DFT results

- ordered VNbMo0.5W0.5P3 [R3]: RPA@r²SCAN formation energy -0.81 eV/atom
- MgPt3Se8 [R-3m]: rVV10 atomic volume 23.0 A^3/atom
- ordered In0.6Al0.4N [I-4m2]: mBEEF calculated Eg 0.88 eV [lab value: In0.6Al0.4N (alloy, P63mc): optical gap = 2.3 eV (film, 298 K, apparent gap, high residual carrier concentration, optical transmittance)]
- CuSr2Ge [R3m]: PBEsol density of electronic states g(E) within roughly 0.2 eV on either side of the Fermi level 0.823 states/eV per atom, average Fermi velocity 2.646 10⁵ m/s, Hill-averaged shear modulus GH 11.56 GPa, E_Hill 29.80 GPa, elastic stiffness coefficient c11 62.93 GPa, elastic stiffness coefficient c12 12.05 GPa
- AlWO4 [C2/m], ε_biax = +1% in the (010) plane: PBEsol E_strained − E_unstrained 3.019 meV per atom, ⟨σ∥⟩ (tension positive) 4.819 GPa
- AgPt2S3 [P-3m1]: LMBJ electron band mass 0.37 m0
- ordered Mg0.25Zn0.75O [R-3m]: N12-SX calculated minimum direct band gap 3.430 eV [lab value: Mg0.25Zn0.75O (alloy, wurtzite, P63mc): band gap = 3.8 eV (film, 300 K, optical absorption)]
- ordered InP0.25As0.25Sb0.5 [R3m], pressure: 0.5 GPa: r2SCAN atomic volume 30.8 A^3/atom
- HgGaNiCo [Pmmm]: r2SCAN atomic volume 13.5 A^3/atom
- YPdAlSi2 [I-4m2]: r2SCAN density 5.447 g/cm³, average nearest-neighbour interatomic distance 2.534 Å, a 4.002 Å, cell length c 10.60 Å, Y-site bond length averaged over the 16 nearest neighbours 3.189 Å
- MgSr2O2ClBr [I4mm]: r2SCAN static dielectric constant ε0 9.3
- ordered MoS1.75Se0.25 [Cm]: rev-vdW-DF2 direction-averaged hole mass mh (harmonic mean) 0.778 m0
- NbTa2Sb [Ama2]: r2SCAN formation energy -0.23 eV/atom
- Ag [R-3m]: optPBE-vdW density of electronic states g(E) within roughly 0.2 eV on either side of the Fermi level 0.286 states/eV per atom
- CrF4 [P2_1/c]: HSE06 total magnetic moment per atom 0.40 Bohr magnetons per atom
- Sr2SeH2 [P-3m1]: LDA (remark: without LO-TO splitting) highest Γ-point phonon frequency 881 cm⁻¹